Computed values

hexagonal Hg1 Se1 Sn1 Te1 [P6_3mc, hexagonal] by HSE06 → calculated direct band gap 0.779 eV, reciprocal of the direction-averaged inverse hole effective mass 0.307 m0
Hf3TiO8 [R-3m] by PBEsol → calculated direct band gap 2.022 eV
rhombohedral CdS (cadmium sulfide) [R3m, rhombohedral], +1.5% uniaxial strain along [1-100] by PBEsol → calculated direct band gap 1.032 eV [experiment: unstrained CdS (greenockite, P63mc): band gap = 2.4 eV]
tetragonal MgMoO4 (magnesium molybdate) [P4/nbm, tetragonal] by LAK → calculated direct band gap 2.518 eV [experiment: MgMoO4 (C2/m): optical gap = 4.97 eV (the energy at which the edge's Urbach tails converge, from 100 to 500 K, by optical absorption, on a single crystal)]
trigonal Br6 Hg1 Sb1 Tl1 [P312, trigonal] by LDA → calculated direct band gap 2.033 eV
rhombohedral Al3 B1 P4 [R3m, rhombohedral] by LDA → calculated direct band gap 1.150 eV
GeClBr [C2/m], at 2 GPa by rev-vdW-DF2 → calculated direct band gap 2.156 eV
rhombohedral Bi1 O6 Sb1 Zn2 [R-3, rhombohedral] by HSE06 → calculated direct band gap 3.666 eV, median energy of optical transitions 8.291 eV
trigonal Sb4 Se7 Si1 [P-3m1, trigonal] by evGW@r2SCAN (remark: doubtful) → calculated direct band gap 0.260 eV
monoclinic C5H13Cl3N2Zn [P2_1, monoclinic], at 8 GPa by r2SCAN+D3(BJ) → calculated direct band gap 6.221 eV
orthorhombic AgCuS (silver copper sulfide) [Cmcm, orthorhombic], -3% biaxial strain in the (001) plane by HSE06 → calculated direct band gap 0.674 eV [experiment: unstrained AgCuS (room-temperature orthorhombic (beta), Cmc21): band gap = 0.9 eV (optical diffuse reflectance)]
RbLiH2Br2Cl2 [C2], +1.2% uniaxial strain along [010] by HSEsol → calculated direct band gap 5.578 eV
tetragonal As1 Bi1 O1 S2 [P4/nmm, tetragonal], on the lattice of BiSbOS2 by BEEF-vdW → calculated direct band gap 0.764 eV
rhombohedral Al1 B2 Lu1 O6 [R-3, rhombohedral], +2.4% biaxial strain in the (0001) plane by HSE06 → calculated direct band gap 7.714 eV, median energy of optical transitions 13.76 eV, energy relative to the unstrained structure 13.98 meV atom⁻¹, average in-plane normal stress (+ tensile, − compressive) 9.919 GPa
WInO4 [P-3m1], -1% biaxial strain in the (10-10) plane by r2SCANh → calculated direct band gap 5.030 eV
chalcopyrite-type CuPN2, +2.4% biaxial strain in the (001) plane by r2SCAN+D3(BJ) → calculated direct band gap 2.481 eV